Calculated properties

compound & space group & observed & functional & remark & theoretical bandgap energy [eV] \\
\hline
CuInZrTeSe2 & Cmcm & - & HSE06 & - & 0.31 \\
MgIn$_{14}$Sn & Amm2 & - & r2SCAN & - & 0.00 \\
BiGaCr$_2$S$_6$ & P2$_1$/m & - & r2SCAN & - & 1.35 \\
Ba$_4$Nd$_2$Cu$_2$O$_9$ & P$\bar{4}$n2 & - & HSE06 & 4f levels left out & 3.61 \\
Y$_5$Sb$_4$P & I4/mmm & - & HSE06 & - & 0.00 \\
ScPd$_2$Sn$_2$ & Pmmn & - & r2SCAN & - & 0.00 \\
MgNiCrO(PO$_4$)$_2$ & Pnma & - & HSE06 & - & 2.46 \\
Tl$_3$TaS$_4$ & I$\bar{4}$3m & band gap = 2.7 eV (optical absorption edge) & HSE06 & - & 3.23 \\
Mg(AsF$_6$)$_2$ & P$\bar{1}$ & - & HSE06 & - & 7.74 \\
C$_9$H$_8$BrN$_3$O & P$\bar{1}$ & - & HSE06 & - & 4.18 \\
Na$_2$Zr(OH)$_6$ & P$\bar{3}$ & - & HSE06 & - & 6.91 \\
V3NiP2 & Pmc21 & - & r2SCAN & - & 0.00 \\
Ag3NbTe2S2 & Cmm2 & - & r2SCAN+rVV10 & - & 1.23 \\
Sc$_7$NCl$_{12}$ & R$\bar{3}$ & - & HSE06 & - & 0.38 \\
Cs$_4$H$_2$BrCl & P2/m & - & HSE06 & - & 4.07 \\
Pb$_2$Pa$_2$O$_7$ & Cmmm & - & HSE06 & - & 3.21 \\
K$_2$TlUCl$_6$ & C2/m & - & HSE06 & - & 2.93 \\
Sr$_4$(CN$_2$)N$_2$ & Pnma & - & HSE06 & - & 2.14 \\
C$_{15}$H$_{23}$NO$_5$ & P1 & - & r2SCAN+rVV10 & - & 2.48 \\
Gd$_5$Ru$_2$ & C2/c & - & r2SCAN & - & 0.00 \\
K$_3$NaHf$_2$Se$_6$ & C2/m & - & HSE06 & - & 2.59 \\
Tl$_2$MnZr$_2$S$_6$ & C2/m & - & HSE06 & - & 1.73 \\
Ac$_2$TeS$_2$ & P$\bar{3}$m1 & - & HSE06 & - & 3.09 \\
Ce3NdSm4N8 & R-3m & - & HSE06 & 4f levels left out & 0.00 \\